Formula  Symmetry  System  experiment  Theory  Remark  Result
ZrSiC2  P63mc  (10-10) surface, 11.4 Å film  -  PET-MAD-S 1.6 (machine-learned potential)  -  surface energy 1.11 J/m2
In4NSbAs2  P1  -  -  PET-MAD-S 1.6 (machine-learned potential)  -  volume 26.2 Å³/atom
Nb2WCN2  P3m1  -  -  RPBE  -  density of states within about 0.4 eV of the Fermi level 0.171 states/eV per atom
Cr-Fe-Rh compound CrFeRh2  Pmmm  -  -  DFT-PBEsol  doubtful  density of states within about 0.2 eV of the Fermi level 0.895 states/eV per atom; mean Fermi velocity 3.504 10⁵ m/s; spin polarisation near the Fermi level -2.43 %; largest spin moment on one atom 2.555 μB
tungsten molybdenum nitride WMo7N8  Cm  neutral oxygen interstitial, supercell of 32 atoms  -  DFT-r2SCAN  -  density of states within about 0.4 eV of the Fermi level 0.287 states/eV per atom
Ge3Si3C  Cm  -  -  DFT-PBEsol  -  density of states within about 0.4 eV of the Fermi level 0.079 states/eV per atom
Pb2SSe  R-3m  (11-20) surface, 4.2 Å thick layer  -  DFT-PBE  doubtful: it includes the strain energy of another functional's geometry  surface energy 0.16 J/m2
Fe-Co-Zn compound FeCo2Zn  P4/mmm  -  -  DFT (LDA)  -  net magnetic moment 1.31 μB/atom
Ga2TeSe  P6_3mc  nanosheet, 2-layer-thick film  GaTe0.5Se0.5 (alloy, monoclinic, C2/m): band gap = 1.8 eV (nanostructure, photoluminescence)  HSE06@PBE  -  calculated smallest direct gap 1.653 eV
rocksalt PbTe  -  (001) surface, 12.9 Å thick layer  PbTe (Fm-3m): ionisation energy = 5 eV (photoemission threshold)  SCAN  -  ionization energy 4.64 eV
Ba3ZrHf2O9  P4/mmm  neutral Ba vacancy (site 1 of 2), 30-atom cell  -  DFT-PBEsol  -  mean outward shift of the defect site's first shell of neighbours 0.072 Å; largest shift of a host atom 0.111 Å
barium tin fluoride BaSnF4  P4/nmm  bismuth at the tin position, sublattice concentration 1/4  -  PBE+D3(BJ)  doubtful  net spin moment of the cell 0.333 μB; largest spin moment on one atom 0.072 μB
In2CTe  R3m  (11-20) surface, 4.0 Å thick layer  -  PBE+D4  -  electron affinity 3.96 eV
Ta4NbWC2N4  Imm2  -  -  DFT-PBE  -  mean distance from W to its 3 nearest neighbours 2.022 Å
LaSO  Cmce  (110) surface, 10.7 Å thick layer  -  HSE06@PBE  -  calculated smallest direct gap 2.881 eV
zinc-blende SiGe  F-43m  (110) surface, 9.8 Å film, hydrogen-capped  -  DFT-PBE  -  calculated smallest direct gap 1.242 eV
Mg4H2O5  P-3m1  -  -  PBE+D3(BJ)  -  lattice constant a 3.021 Å; lattice constant c 11.89 Å
Ga5PAs4  Cm  -  Ga5PAs4 (alloy, F-43m): band gap = 1.62 eV (300 K)  PBE0  -  calculated widest gap near the Fermi level 2.287 eV; calculated gap between filled and empty levels 2.287 eV
PbSb2O6-type CaSb2O6  P-31m  (11-20) surface, 5.3 Å film  bulk CaSb2O6 (layered structure, P-31m): band gap = 3.6 eV  DFT-HSE06  -  calculated band gap 3.97 eV
tantalum boride Ta5B6  Cmmm  nitrogen at the boron position (site 3 of 3), with 8.33% nitrogen  -  DFT-PBEsol  -  density of states within about 0.4 eV of the Fermi level 0.281 states/eV per atom
NbMo  Cmmm  (010) surface, 18.4 Å film  -  DFT-PBE  -  density of states within about 0.2 eV of the Fermi level 0.793 states/eV per atom
MgPb2Br6  P-31m  -  -  DFT-PBEsol  -  volume 31.6 Å³/atom
K-Zn-Ga compound KZn2Ga2  P4/nmm  -  -  SevenNet-l3i5 (machine-learned potential)  -  volume 22.6 Å³/atom
Mo2Se3Te  P3m1  neutral vacant molybdenum site (next to 3 Se and 3 Te), 24-atom supercell, referenced to the pure elements  -  vdW-DF-cx  doubtful: it includes the strain energy of another functional's geometry  formation energy 3.65 eV
Li-Sn compound Li5Sn2  R-3m  neutral vacant lithium site (next to 4 Li and 4 Sn), supercell size: 28 atoms, chemical potential limit: Sn-rich  -  DFT-r2SCAN  doubtful  formation energy 0.26 eV
cobalt arsenide CoAs  Pnma  (010) surface, 5.1 Å thick layer  -  DFT-PBEsol  -  surface energy 1.64 J/m2
GeSi3  P3m1  (11-20) surface, 15.6 Å thick hydrogen-passivated film  -  PBE0@PBE  -  calculated smallest direct gap 2.423 eV
gallium aluminum phosphide GaAlP2  P-4m2  -  -  PET-OMat-S (machine-learned potential)  -  volume 20.9 Å³/atom
AlBSb2  R3m  Ge substituting for B, 1 in 7  -  DFT (LDA)  doubtful: it includes the strain energy of another functional's geometry  substitution energy -0.92 eV
Si2CGe  R3m  (11-20) surface, 5.1 Å thick layer  -  DFT (LDA)  -  surface energy 1.00 J/m2
beta-Sn3N4  -  (0001) surface, 3.4 Å thick layer  -  DFT-PBE  doubtful: it includes the strain energy of another functional's geometry  surface energy 0.92 J/m2
niobium molybdenum selenide NbMoSe4  P-6m2  tellurium at the selenium position (next to 3 Nb), sublattice concentration 1/16  -  DFT (LDA)  doubtful: it includes the strain energy of another functional's geometry  substitution energy 0.79 eV